Calculated properties

PBE+D3(BJ) run on InTaAs2Cl2 (Pm, #6), -1.6% biaxial strain parallel to (001) finished: a = 5.899 Å, b = 3.559 Å, length of lattice vector c = 7.147 Å, density = 5.725 g/cc, mean nearest-neighbour (NN) spacing = 2.549 Å, shortest As–neighbor distance in the first coordination shell = 2.463 Å
PBE+D3(BJ) run on BiPN2Cl4 (Cm) finished: a = 6.620 Å, b = 11.34 Å, length of lattice vector c = 5.337 Å, density = 3.397 g/cc, mean nearest-neighbour (NN) spacing = 1.978 Å, cell angle beta (conventional cell) = 90.97 °
PBEsol run on MgGeNP (P3m1, #156), uniaxial strain ε = +1% along [11-20] finished: a = 3.559 Å, length of lattice vector c = 6.095 Å, density = 3.503 g/cc, mean nearest-neighbour (NN) spacing = 2.019 Å, shortest P–neighbor distance in the first coordination shell = 2.333 Å, longest center-to-vertex distance in the P coordination polyhedron = 2.341 Å
PBEsol run on NiAu2CdZn4 intermetallic (R-3m, #166) finished: a = 4.354 Å, length of lattice vector c = 21.68 Å, density = 11.57 g/cc, mean nearest-neighbour (NN) spacing = 2.568 Å
PBEsol run on LaPt2GeSn (Pmm2, #25), uniaxial strain ε = +1.5% along [001] finished: a = 4.438 Å, b = 4.443 Å, length of lattice vector c = 10.50 Å, density = 11.56 g/cc, mean nearest-neighbour (NN) spacing = 2.709 Å, shortest Ge–neighbor distance in the first coordination shell = 2.460 Å
PBEsol run on NiRu intermetallic (R-3m, #166) finished: a = 2.606 Å, length of lattice vector c = 24.68 Å, density = 10.97 g/cc, mean nearest-neighbour (NN) spacing = 2.514 Å, shortest Ru–neighbor distance in the first coordination shell = 2.562 Å, longest center-to-vertex distance in the Ru coordination polyhedron = 2.606 Å
PBE run on Mg6CdFeO8 (magnesium cadmium iron oxide) (P4/mmm, #123), -0.5% biaxial strain parallel to (001) finished: a = 4.358 Å, length of lattice vector c = 8.696 Å, density = 4.444 g/cc, mean nearest-neighbour (NN) spacing = 2.128 Å, shortest Cd–neighbor distance in the first coordination shell = 2.179 Å, longest center-to-vertex distance in the Cd coordination polyhedron = 2.306 Å
PBE run on GeSiN2O (Cm), -0.75% biaxial strain in the (001) plane finished: a = 5.628 Å, b = 9.099 Å, length of lattice vector c = 5.044 Å, density = 3.722 g/cc, mean nearest-neighbour (NN) spacing = 1.717 Å, shortest O–neighbor distance in the first coordination shell = 1.641 Å
PBE+D3(BJ) run on V3S4Se2 (P-3m1, #164), uniaxial strain ε = +1% along [11-20] finished: a = 3.207 Å, length of lattice vector c = 17.19 Å, density = 4.735 g/cc, mean nearest-neighbour (NN) spacing = 2.367 Å, shortest V–neighbor distance in the first coordination shell = 2.327 Å, longest center-to-vertex distance in the V coordination polyhedron = 2.481 Å
rev-vdW-DF2 run on PbGeS2 (Pmc2_1, #26), uniaxial strain ε = -0.5% along [100] finished: a = 3.904 Å, b = 4.291 Å, length of lattice vector c = 11.13 Å, density = 6.129 g/cc, mean nearest-neighbour (NN) spacing = 2.508 Å, shortest S–neighbor distance in the first coordination shell = 2.361 Å
PBE run on ordered AlSb0.75As0.25 (Amm2, #38), +0.8% biaxial strain parallel to (001) finished: a = 4.357 Å, b = 8.712 Å, length of lattice vector c = 12.12 Å, density = 3.958 g/cc, mean nearest-neighbour (NN) spacing = 2.606 Å, shortest Al–neighbor distance in the first coordination shell = 2.543 Å
PBEsol run on Li2MnF6 (lithium hexafluoromanganate(IV)) (P-3m1, #164), -1% biaxial strain parallel to (0001) finished: a = 8.411 Å, length of lattice vector c = 4.408 Å, density = 3.372 g/cc, mean nearest-neighbour (NN) spacing = 1.850 Å, shortest Li–neighbor distance in the first coordination shell = 1.966 Å, longest center-to-vertex distance in the Li coordination polyhedron = 2.067 Å [expt.: unstrained Li2MnF6 (P-3m1): a = 8.42, c = 4.59 Å (diffraction)]